Computed values

Compound & Space group & expt. & Method & r2SCAN band gap without spin-orbit coupling [eV] \\
\hline
grumiplucite (Bi2HgS4) & - & band gap = 1.41 eV (powder, diffuse reflectance) & r²SCAN & 1.32 \\
molybdenum trioxide (MoO3) & P63/m, #176 & MoO3 (Pnma): optical gap = 3.05 eV (approximate) & r²SCAN & 3.19 \\
C16H11ClO2 & P-1, #2 & - & r²SCAN & 2.90 \\
CaCdK2P2 & Ibam, #72 & - & r²SCAN & 1.60 \\
Al3CsO20P6 & Aea2, #41 & - & r²SCAN & 6.32 \\
Cd3CsNaO4 & Cm, #8 & - & r²SCAN & 1.08 \\
AgCs2F12Tl3 & R-3m, #166 & - & r²SCAN & 1.16 \\
LiO6ScSi2 & C2/c, #15 & - & r²SCAN & 5.64 \\
BeSnTe4Tl2 & I-42m, #121 & - & r²SCAN & 0.79 \\
lithium hexafluorotitanate (Li2TiF6) & P42/mnm, #136 & - & r²SCAN & 5.11 \\
Ba3Ga2O8Ti & P-3m1, #164 & - & r²SCAN & 3.09 \\
cesium tetrabromogallate (CsGaBr4) & Pnma, #62 & - & r²SCAN & 4.02 \\
C22H4F10N4O2 & P-1 & - & r²SCAN & 2.42 \\
RbAlF4 & P4/mmm & - & r²SCAN & 8.06 \\
Br2ClRh & Fddd, #70 & - & r²SCAN & 1.76 \\
AsCs2Cu & Cmcm, #63 & - & r²SCAN & 1.13 \\
K2S11Sn2Y4 & P4/ncc, #130 & - & r²SCAN & 1.83 \\
CsRb2KV2O7 & C2/m & - & r²SCAN & 3.87 \\
Hg4N6O19Pb2 & Fd-3m, #227 & - & r²SCAN & 2.51 \\
B3Ba5BrO9 & C2221, #20 & - & r²SCAN & 4.39 \\
O8Ti3Zn2 & C2/m, #12 & - & r²SCAN & 2.72 \\
TlCa2BiCl8 & P2/m & - & r²SCAN & 2.99 \\
BrClLiNa & P63mc, #186 & - & r²SCAN & 5.71 \\
CaO21P6Ta2 & C2/m, #12 & - & r²SCAN & 3.72 \\